[r2SCAN] mercuric oxide (F-43m, cubic): volume = 18.0 Å³/atom [experiment: HgO (Imm2): volume = 16.13 Å³/atom (diffraction)]
[PET-OMat-S (machine-learned potential)] SnNi6Cr (P4/mmm, tetragonal): GH = 81.59 GPa, isotropic Young's modulus in the Voigt–Reuss–Hill (VRH) scheme = 211.8 GPa, C11 = 252.9 GPa, C12 = 131.5 GPa, C13 = 140.3 GPa, C33 = 243.6 GPa
[LDA (VWN)] PtIrMnMg (F-43m, cubic) (remark: not the ground state): total magnetic moment per atom = 1.02 μ_B/atom
[r2SCAN] RuAl2 (I4/mmm), +2% uniaxial strain along [110], other dimensions held: reflectance at 589 nm = 42.62 %, refractive index at 589 nm = 4.577, extinction coefficient κ (λ = 589 nm) = 0.895, refractive index at 193 nm = 2.334, extinction coefficient κ (λ = 193 nm) = 2.586
[rev-vdW-DF2] Pt2ZrSSe5 (P3m1, trigonal): enthalpy of formation = -0.71 eV per atom
[HSE06] ZnHF (Pmn21), on the lattice of MgHF: strong-absorption onset (α = 10 μm⁻¹) = 4.544 eV, reflectance at 589 nm = 9.246 %, refractive index at 589 nm = 1.874, extinction coefficient κ (λ = 589 nm) = 0.000, refractive index at 193 nm = 1.388, extinction coefficient κ (λ = 193 nm) = 0.712
[PET-OMat-S (machine-learned potential)] In5BiSe4 (Immm): bulk modulus B = 42 GPa
[SCAN+rVV10] In2Al2BP5 (Cm): direction-averaged hole mass mh (harmonic mean) = 0.270 m_0
[r2SCAN] Sn3Si3C4Ge2 (P3m1), at 1 GPa: density of electronic states g(E) within roughly 0.4 eV on either side of the Fermi level = 0.122 states/eV per atom
[SG4] Zn2PtPd3Ca4 (C2, monoclinic): enthalpy of formation = -0.65 eV per atom
[B1WC] Cs2NaMnH6 (P-3m1), +1.5% biaxial strain in the (0001) plane: largest local magnetic moment (spin contribution) = 2.107 μ_B
[vdW-DF-cx] Mg2C (Fm-3m), -2% uniaxial strain along [111]: strain energy = 2.400 meV atom⁻¹, tension-positive uniaxial stress = -2.558 GPa
[r2SCAN] nickel digermanide (Cmce, orthorhombic), -2% biaxial strain in the (010) plane: density of electronic states g(E) within roughly 0.4 eV on either side of the Fermi level = 0.342 states/eV per atom, ⟨σ∥⟩ (tension positive) = -4.911 GPa
[r2SCAN] orthorhombic SnTi3, -4.5% biaxial strain in the (001) plane: volume = 16.7 Å³/atom
[TM] SnNiPd2 (P4/mmm, tetragonal): mean carrier speed at the Fermi energy = 1.779 10⁵ m/s
[r2SCAN] Hf3ZrBi2As2 (P3m1): volume = 22.6 Å³/atom